First-principles data

SC16 gallium(III) arsenide (Pa-3, No. 205) by PBEsol+D3(BJ) -> volume 20.5 Å^3/atom; vs measured: GaAs (F-43m): volume = 22.59 Å³/atom (diffraction)
FeNbS4 (P-6m2, No. 187) by rev-vdW-DF2 -> magnetization M 0.22 μB/atom
ordered W0.5Mo0.5 (Cmmm, No. 65), -3.6% biaxial strain in the (001) plane by MACE-MPA-0 (machine-learned potential) -> wavenumber of the lowest-lying optical phonon at the Brillouin zone centre (negative if imaginary) 156.8 cm⁻¹
magnesia by r2SCAN meta-GGA -> B0 171 GPa; vs measured: bulk modulus = 160 GPa (NaCl-type cubic, powder, 300 K, synchrotron XRD in diamond-anvil cell)
ordered In0.75Ga0.25Se (I422, No. 97) by DFT (PBE) -> volume 28.1 Å^3/atom
TiPdZn2 (Fm-3m) by MACE-MPA-0 (machine-learned potential) -> volume 14.8 Å^3/atom
SnGeSTe (R3m) by DFT-LDA -> calculated bandgap energy 0.32 eV
LaYAl2O6 (P4/mmm, No. 123), +0.75% shear strain between [110] and [001] by DFT (PBE) (remark: doubtful) -> directional harmonic mean hole mass ⟨1/mh*⟩⁻¹ 0.830 mₑ